DFT results

When the (110) facet of CsCl-type TiRu (10.8 Å thin film) is calculated with vdW-DF-cx, the electronic density of states near the Fermi level (within about 0.2 eV) is 0.686 states/eV per atom. When the point defect Se_Te in trigonal MoReS3Te (P3m1) (1 out of 4) is calculated with rev-vdW-DF2 (remark: doubtful: it includes the strain energy of another functional's geometry), the substitutional energy is -0.85 eV. We ran DFT (PBE) on the (010) surface of TiTaNbC3 (Imm2) (8.8 Å film) and found that its E_vac − EF is 3.64 eV. When MoSeTe (R3m) is calculated with PBE+D3(BJ), the calculated min. direct gap is 1.306 eV. When O substituting for C (next to 2 Nb and 3 Ta) in Ta2NbC3 (P-6m2) (1 in 18) is calculated with DFT (r2SCAN), the a is 3.701 angstrom, the unit-cell edge length c is 13.24 angstrom, the doped-site bond distance d_avg, averaged over the 5 nearest neighbours is 2.204 angstrom and the atomic volume change ΔΩ/Ω0 is -0.235 %. When TiSi2 (Fddd) is measured, the volume is 14.14 Å³/atom (diffraction). When C54-TiSi2 is calculated with DFT (LDA), the V/N is 13.5 A^3/atom. When the point defect Te_As in zinc-blende AlAs (F-43m) (1 out of 16) is calculated with revPBE (remark: doubtful: it includes the strain energy of another functional's geometry), the substitutional energy is 1.31 eV. We ran DFT (PBE) on the (110) facet of tetragonal CoAgCu2 (P4/mmm) (5.7 Å thin film) (remark: doubtful) and found that its electronic density of states near the Fermi level (within about 0.2 eV) is 0.745 states/eV per atom.